{"formula": "Ti2CoCu", "sg": "P4/mmm", "xc": "PBEsol", "mean atomic volume [Å³/atom]": 13.3}
{"formula": "CdSnO2", "sg": "No. 99", "case": "at 1.5 GPa", "xc": "PET-OMat-S+D3(BJ) (machine-learned potential)", "mean atomic volume [Å³/atom]": 16.0}
{"formula": "Y6ScInN8", "sg": "No. 12", "case": "-1% biaxial strain in the (001) plane", "xc": "PET-OMat-S (machine-learned potential)", "mean atomic volume [Å³/atom]": 13.9}
{"formula": "GaP", "sg": "No. 166", "case": "+1% biaxial strain in the (11-20) plane", "experiment": "unstrained GaP (F-43m): volume 20.24 Å³/atom (diffraction)", "xc": "MACE-MPA-0+D3(BJ) (machine-learned potential)", "mean atomic volume [Å³/atom]": 20.3}
{"formula": "Sb2GaPAs2", "sg": "No. 71", "case": "at 2 GPa", "xc": "PET-OMAD-S (machine-learned potential)", "mean atomic volume [Å³/atom]": 20.9}
{"formula": "zincblende AlAs", "case": "-1.5% biaxial strain in the (001) plane", "experiment": "unstrained AlAs (F-43m): volume 22.67 Å³/atom (diffraction)", "xc": "GFN1-xTB (tight binding)", "mean atomic volume [Å³/atom]": 21.4}
{"formula": "Ti2PtPdSi4", "sg": "No. 6", "case": "-1% uniaxial strain along [010]", "xc": "PET-MAD-S 1.6 (machine-learned potential)", "mean atomic volume [Å³/atom]": 14.9}
{"formula": "Sn2PO4Cl", "sg": "Ama2", "case": "-0.8% biaxial strain in the (001) plane", "experiment": "unstrained Sn2PO4Cl (Ama2): volume 17.37 Å³/atom (diffraction)", "xc": "PBEsol", "mean atomic volume [Å³/atom]": 17.1}